Compound  Space group  Case  Functional  Remark  Result  expt.
trigonal Hf2MoN3  P-3m1  (0001) plane strained biaxially by -1.2%  r2SCAN meta-GGA  -  relative change in the (0001) interplanar spacing 1.532 %  -
NiSi2  Fm-3m  +2% uniaxial strain along [111]  DFT-LDA  -  D(E) averaged from about 0.2 eV below to about 0.2 eV above E_F 0.291 states/eV per atom; Fermi velocity averaged over the Fermi surface 6.582 10⁵ m/s; strain energy E_s 3.611 meV/atom; uniaxial stress σ (positive in tension) 4.274 GPa  -
InB2AlN4  P3m1  -  r2SCAN meta-GGA  -  hole effective mass m_h* harmonically averaged over directions 0.660 mₑ  -
rhombohedral GeS2Sb2Te2  R3m  -  rVV10  -  hole effective mass m_h* harmonically averaged over directions 0.514 mₑ  -
hexagonal AgBGe  P63/mmc  -  DFT-LDA  -  formation enthalpy 0.58 eV/atom  -
LiPb2O6I  Fm-3m  -  DFT (PBEsol)  -  V/N 12.4 Å³/atom  -
monoclinic AlGaN3Y  Cm  -  DFT (PBE)  -  hole effective mass m_h* harmonically averaged over directions 1.247 mₑ  -
tetragonal Ag2PbSnTe4  I-4  -  DFT (PBE)  -  V/N 38.5 Å³/atom  -
wurtzite magnesium selenide  -  -  MACE-MPA-0+D3(BJ) (machine-learned potential)  -  Voigt–Reuss–Hill shear modulus 16.34 GPa; Young's modulus (Voigt–Reuss–Hill average) 44.25 GPa; elastic constant C11 74.49 GPa; elastic constant C12 43.72 GPa; elastic constant C13 36.19 GPa; elastic constant C33 74.94 GPa  -
trigonal AlO3Y  P3m1  -  DFT-LDA  -  formation enthalpy -3.42 eV/atom  AlO3Y (perovskite, Pnma): formation enthalpy = -1813.4 kJ/mol (298 K)
orthorhombic O6Pb2SnZr  Pmm2  in the Pb2TiSnO6 lattice  DFT (PBEsol)  -  CBM effective mass 0.32 mₑ  -
hexagonal N3RuTa2  P-6  in the Ta2NbN3 lattice  revPBE  -  D(E) averaged from about 0.2 eV below to about 0.2 eV above E_F 0.721 states/eV per atom  -
hexagonal Mn12P7Y2  P-6  -  DFT (PBE)  -  V/N 12.8 Å³/atom  -
orthorhombic ordered ZrSi0.5Ge0.5  Pmn21  -  PBE+rVV10L  -  V/N 18.3 Å³/atom  -
monoclinic ordered GaP0.25As0.75  Pc  (010) plane strained biaxially by +1%  PW91  doubtful: the gap is so narrow that the bands may be inverted  CBM effective mass 0.02 mₑ  GaP0.25As0.75 (alloy, F-43m): electron mass = 0.15 m_e (5.7e+18 carriers per cm³, 300 K, n-type, reflectivity and Faraday rotation)
γ-CuTi-type AgTi  -  -  DFT (PBE)  -  formation enthalpy -0.05 eV/atom  formation enthalpy = -3.199 kJ/mol (powder, direct synthesis calorimetry)